Calculated properties

Crystal & Symmetry & System & Theory & Cell volume per atom [A^3/atom] & experiment \\
\hline
Cd$_{3}$SeTe$_{2}$ & I$\bar{4}$m2 & - & GGA-PBEsol & 32 & - \\
SrN$_{6}$ & Fddd & pressurized to 2.5 GPa & AM05 & 14 & - \\
Mg$_{2}$Ga$_{2}$S$_{2}$Se$_{3}$ & P$\bar{3}$m1 & - & rVV10 & 23 & - \\
ordered CoNiAs$_{0.75}$P$_{0.25}$ & I4mm & - & r2SCAN+rVV10 & 12 & - \\
K2CdThTe2S2 & P2/m & - & r²SCAN & 32 & - \\
ordered Mg$_{0.25}$Cd$_{0.5}$Hg$_{0.25}$S$_{0.5}$Se$_{0.5}$ & Pm & - & BLYP & 29 & - \\
4H-zinc sulfide & - & +2% strain applied along the [11$\bar{2}$0] axis & LDA & 19 & unstrained ZnS (4-layer polytype, P63mc): volume 19.81 Å³/atom (diffraction) \\
RbTlPdF3Br & Pm & -2% biaxial strain in the (001) plane & PET-OMat-S (machine-learned potential) & 24 & - \\